Within MACE-MPA-0 (machine-learned potential), Cs2FI [R-3m] (at 6 GPa) is found to have a volume of 32.2 Å³/atom.
Within DFT-PBE, Pd3Fe [No. 221] (using the Ni3Fe cell parameters) is found to have a bulk modulus of 591 GPa. In the lab, Pd3Fe (atomically ordered cubic (Cu3Au type), Pm-3m) shows a bulk modulus of 183 GPa (high-pressure powder neutron diffraction).
Within DFT-PBEsol, NbVO4 [No. 65] (remark: not the ground state; doubtful) is found to have a density of states within about 0.4 eV of the Fermi level of 0.671 states/eV per atom.
Within PET-OMat-S (machine-learned potential), Fe3Ni3Cd2C2 [P4mm] (remark: without LO-TO splitting) is found to have a highest zone-center phonon of 610 cm-1.
HfZrC2 [No. 166] (-3.6% uniaxial strain parallel to [1-100]) was studied in DFT-PBE, where its density of states within about 0.2 eV of the Fermi level equals 0.145 states/eV per atom, its energy relative to the unstrained cell equals 22.04 meV/atom and its uniaxial stress, positive in tension equals -15.15 GPa.
SnGeSi6 [No. 1] (ordered P1 structure with 67% unlike-atom pairs) was studied in revTPSS (remark: doubtful: it includes the strain energy of another functional's geometry), where its formation energy equals 0.09 eV/atom.
Within PBE+D3, Cd2SSe [No. 160] (+1.5% (0001) biaxial strain) is found to have a lowest optical phonon at the zone centre (negative if imaginary) of 35.08 cm⁻¹.
Within DFT (LDA), RuAgO3 [No. 227] (remark: doubtful) is found to have a shortest distance from Ru to its first shell of neighbours of 1.902 Å and a longest distance from Ru to its first shell of neighbours of 1.902 Å.
A free-standing 2D crystal of InSe was studied in r²SCAN+D4, where its ionization potential equals 6.23 eV.
WVSe4 [No. 187] (using the WMoSe4 cell parameters) was studied in PBE+D3(BJ), where its magnetic moment equals 0.15 μB/atom.
Within DFT-PBEsol, cubic VC is found to have a density of states within about 0.2 eV of the Fermi level of 0.541 states/eV per atom and a mean Fermi velocity of 4.819 10⁵ m/s.
Within DFT (LDA), Al3N2P [P3m1] is found to have a density of states within about 0.2 eV of the Fermi level of 0.132 states/eV per atom.
MgCdAl4O8 [No. 216] was studied in SevenNet-0 (machine-learned potential), where its bulk modulus equals 176 GPa.
WTa3Si4 [No. 25] was studied in DFT-PBEsol, where its density of states within about 0.2 eV of the Fermi level equals 0.448 states/eV per atom.
In3PAs2 [I-4m2] (-1.5% biaxial strain in the (001) plane) was studied in DFT-PBEsol, where its energy relative to the unstrained cell equals 3.096 meV/atom and its mean in-plane stress, positive in tension equals -1.224 GPa.
Within PW91, ScFeRh [No. 74] (+3% (001) biaxial strain) is found to have a density of states within about 0.2 eV of the Fermi level of 0.762 states/eV per atom, a spin polarisation near the Fermi level of -10.38 % and a largest spin moment on one atom of 2.516 μB.
Within MACE-MPA-0 (machine-learned potential), AlB2 [No. 191] (-3% (0001) biaxial strain) is found to have a volume of 8.1 Å³/atom.
NaInO2 [No. 166] (ε = +2% along [11-20], all other strain components zero) was studied in DFT-PBEsol (remark: doubtful), where its hole mass (harmonic mean over directions) equals 1.635 m_e.
CdHgSeTe [Pmm2] was studied in rSCAN, where its computed smallest direct gap equals 0.173 eV.
SrRuO3 [No. 74] was studied in CHGNet 0.3.0 (machine-learned potential), where its volume equals 12.6 Å³/atom. In the lab, SrRuO3 (Pnma) shows a volume of 12.08 Å³/atom (diffraction).
Cu2O [No. 224] (+4.5% biaxial strain parallel to (001), zero out-of-plane strain) was studied in GW (G₀W₀@LDA), where its computed band gap equals 1.10 eV. Experiment gives unstrained Cu2O (cuprite, simple cubic, Pn-3m) a band gap of 2.12 eV (300 K, time-resolved two-photon photoemission).
A sheet of ZrTi2SnS8 (+4% biaxial strain in its plane) was studied in PW91, where its computed band gap equals 0.59 eV.
Within DFT-PBE, double perovskite Sr2CuWO6 (remark: doubtful) is found to have a density of states within about 0.2 eV of the Fermi level of 0.112 states/eV per atom and a spin polarisation near the Fermi level of -39.27 %.
Within SevenNet-0 (machine-learned potential), K2NbSbO6 [No. 225] is found to have a formation energy of -2.03 eV/atom.